First-principles data

crystal & symmetry & system & functional & remark & result & measured \\
\hline
ZrTi3O8 & Pm & neutral Ti interstitial, 24-atom cell, from the pure elements & r2SCAN & - & formation energy E_f 0.33 eV & - \\
Y2O3 & R-3c & (0001) surface, 10.1 Å film & PBE & - & surface energy per unit area 1.36 J/m^2 & Y2O3 (cubic, Ia-3): mean surface energy 1.66 J/m² (surface enthalpy) \\
FeCl3 & P312 & sheet, 2 layers & PBEsol & - & max. atomic spin moment ms 3.901 μB & - \\
Sb3Ga3P2As4 & Cm, #8 & - & r2SCAN & - & calculated band gap 0.00 eV & - \\
ordered InTe0.5S0.5 & Pmn21, #31 & (1 0 0) surface plane, t_film = 4.2 Å & PW91 & - & ionization potential 5.28 eV & - \\
LaSi2TaO8 & I-4m2, #119 & - & PBEsol & doubtful & electron effective mass m* 2.15 m_e & - \\
Sb4AsTe4Br & - & magnesium substituting for antimony (site 4 of 4) in a sheet, with 25% magnesium & PBE & doubtful & work function Φ 4.99 eV & - \\
B27-TiB & - & (0 0 1) surface plane, t_film = 11.3 Å & SevenNet-l3i5 (machine-learned potential) & - & surface energy per unit area 2.90 J/m^2 & - \\
LiC & Immm, #71 & - & HSE06@PBE & - & calculated band gap 4.63 eV & - \\
SrHfP2 & R-3m, #166 & - & PBE & - & density of states within about 0.4 eV of the Fermi energy 0.164 states/eV per atom & - \\
NbMoS3Se & - & chlorine substituting for sulfur (site 1 of 3) in a sheet, with 16.7% chlorine & r2SCAN & - & work function Φ 5.70 eV & - \\
Al2Ga2SbAs3 & Cmm2 & - & PET-OMat-S (machine-learned potential) & - & volume 25.2 Å3/atom & - \\
epsilon-InSe & - & ultrathin sheet, layer count 1 & PBEsol+D3(BJ) & - & CBM depth below vacuum 4.43 eV & InSe (layered, R3m): electron affinity 4.45 eV (few layers) \\
Ba2NbZrO6 & P4/mmm, #123 & indium substituting for barium, 1-in-8 replacement & PBEsol & doubtful & density of states within about 0.4 eV of the Fermi energy 0.176 states/eV per atom & - \\
CdZn4S3Se2 & Cm & - & PET-OMat-S (machine-learned potential) & - & volume 22.7 Å3/atom & - \\
WO3 & Pm-3m & F substituting for O, 1 in 24 & r2SCAN & - & unit cell dimension a 3.813 angstrom; average bond length at the dopant site (2 nearest neighbors) 2.002 angstrom; volumetric strain based on volume per atom 0.385 % & - \\
ordered Ta0.75Nb0.25AsP & Cm, #8 & - & PBEsol & - & D_calc 8.800 g/cm^3; avg. NN distance rNN 2.514 angstrom; unit cell dimension a 9.108 angstrom; b-axis lattice constant 3.313 angstrom; c lattice constant 13.35 angstrom; angle β between the conventional lattice vectors a and c 96.92 ° & - \\
ordered Na0.5Li0.5Ta0.5Nb0.5O3 & R3, #146 & - & MACE-MPA-0 (machine-learned potential) & - & volume 12.6 Å3/atom & - \\
CdI2-type HfSe2 & - & ultrathin sheet, layer count 4 & SevenNet-l3i5+D3(BJ) (machine-learned potential) & - & cleaving energy 0.44 J/m^2 & - \\
SrCaPt6O8 & Pm-3 & - & MACE-MPA-0 (machine-learned potential) & - & volume 12.7 Å3/atom & - \\
ordered Sn0.75Ge0.25S2 & P2/m, #10 & ultrathin sheet, layer count 2 & MS2 & - & calculated minimum direct band gap 1.598 eV & - \\
ordered Sn0.5Si0.5O2 & P-421m, #113 & - & HSE06@PBE & - & calculated band gap 3.58 eV & - \\
ordered InSb0.5As0.25P0.25 & P-42m, #111 & neutral antisite indium on the arsenic sublattice, supercell size: 32 atoms, reference: pure elements & LDA & doubtful: it includes the strain energy of another functional's geometry & formation energy E_f 1.14 eV & - \\
ordered In0.75Ga0.25P0.5As0.5 & P1, #1 & lead substituting for indium (site 2 of 3), 1-in-12 replacement & PET-OMAD-S (machine-learned potential) & - & substitutional energy 1.10 eV & - \\
Sn2PtS4Se2 & - & antimony substituting for selenium in a sheet, 1-in-6 replacement & r2SCAN & doubtful & total spin moment per cell 1 μB & - \\
C54 TiSi2 & - & (0 1 0) surface plane, t_film = 8.3 Å & PW91 & - & work function Φ 4.53 eV & TiSi2 (Fddd): work function 4 eV (approximate mid-value of reported values) \\
Pb3Se2Te & C2/m, #12 & gallium substituting for lead (site 2 of 2), 1-in-15 replacement & PBE & - & unit cell dimension a 7.679 angstrom; b-axis lattice constant 13.58 angstrom; c lattice constant 4.464 angstrom; average bond length at the dopant site (6 nearest neighbors) 3.105 angstrom; volumetric strain based on volume per atom -0.771 % & - \\
CaMgTe2 & P3m1 & (11-20) surface, 7.1 Å film & PBE & - & ionization potential 4.62 eV & - \\
ordered Sn0.5Ge0.5Sb2Se4 & Cm, #8 & - & PET-OMat-S+D3(BJ) (machine-learned potential) & - & bulk modulus 41 GPa & - \\
ordered Sc0.5Al0.5N & C2/m, #12 & neutral aluminum vacancy defect (site 2 of 2), supercell size: 24 atoms, reference: pure elements & PBEsol & - & formation energy E_f 7.73 eV & - \\
MnFeTe2 & P-3m1, #164 & - & AM05 & - & calculated band gap 0.00 eV & - \\
4H-SiC & P63mc & (10-10) surface, 8.0 Å film, hydrogen-capped & HSE06@PBE & - & calculated minimum direct band gap 3.763 eV & bulk SiC (3C, F-43m): smallest direct gap 6.0 eV (298 K) \\